PBEsol run on PtNiMo2Ti8 (I4/mmm) finished: calculated band gap = 0.0 eV
HSE06 run on SnInAgSe4 (I-4) finished: calculated band gap = 1.7 eV; vs observed: SnInAgSe4 (tetragonal): band gap 0.94 eV
HSEsol run on niobium disilicide (Cmcm) finished: calculated band gap = 0.0 eV; vs observed: NbSi2 (P6222): band gap 0 eV (a metal, no gap)
GW (G0W0 from PBEsol) run on CaN2Cl2 (C2/m), +1.6% biaxial strain in the (001) plane finished: calculated band gap = 9.4 eV
HSE06+D3(BJ) run on Nb4TeS (Imma) finished: calculated band gap = 0.0 eV
HISS run on BaSrCa2P2O (I4mm) finished: calculated band gap = 1.8 eV
HSE06 run on Zn2HgMg2Te5 (R3m) finished: calculated band gap = 1.5 eV
evGW0@r2SCAN run on Sb2Se5 (Fdd2) finished: calculated band gap = 2.1 eV
optB88-vdW run on platinum diselenide (R-3m) finished: calculated band gap = 0.3 eV; vs observed: PtSe2 (1T, P-3m1): band gap 0.62 eV (film, bilayer, scanning tunneling spectroscopy)
HSE06 run on L12 Pd3Au finished: calculated band gap = 0.0 eV
HSE06 run on Au2AsPO8 (C2) finished: calculated band gap = 3.6 eV
HSEsol+SOC run on MoCu2 (Fd-3m), on the lattice of MoNi2 finished: calculated band gap = 0.0 eV